Calculated properties

With PBEsol+SOC, we obtain for ThCs2I6 (No. 225) a hole effective mass (harmonic mean over directions) of 0.995 m0.

With GGA-PBEsol, we obtain for UPSe (No. 129) a magnetization M of 0.67 Bohr magnetons per atom. Experiment gives UPSe (I4/mmm) a saturation moment per atom of 0.3433 μB (5 K, spontaneous moment from easy-axis magnetisation).

Calculations on Ni3Pt4Cr (No. 139) (-3.6% uniaxial strain along [001], other dimensions held) with r²SCAN yield a magnetization M of 0.78 Bohr magnetons per atom.

Calculations on Ru2Co3Mo3 (No. 25) with SevenNet-l3i5 (machine-learned potential) (remark: without LO-TO splitting) yield a maximum zone-center phonon frequency (no LO-TO splitting) of 284 1/cm.

With r²SCAN, we obtain for Rh21B6Sn2 (No. 225) a DOS within ~0.4 eV of E_F of 0.868 states/eV per atom.

With DFT-LDA, we obtain for famatinite Cu3SbS4 (+1.6% uniaxial strain along [110]) a DOS within ~0.2 eV of E_F of 0.214 states/eV per atom.

Calculations on Lu4AsTe3 (No. 65) (at 1.5 GPa) with r²SCAN yield an average volume per atom of 25.9 Å³ per atom.

Calculations on β-TeO3 with GGA-PBEsol yield an average volume per atom of 11.7 Å³ per atom. Experiment gives it a volume of 11.27 Å³/atom (diffraction).

With CAM-B3LYP, we obtain for TiBr2I2 (No. 65) (+3.6% shear strain between [001] and [100]) a calculated E_g of 4.01 eV.

Calculations on IrSBr (Pmmn) with rVV10 yield a formation energy of -0.48 eV per atom.

With GGA-PBEsol, we obtain for SnCd2Pb2Se5 (No. 2) (P-1 order with 50% unlike pairs) an energy relative to the C2/m ordering of -2.087 meV per atom.

Calculations on C15 ScAl2 (Fd-3m) with GGA-PBEsol yield a DOS within ~0.2 eV of E_F of 0.631 states/eV per atom.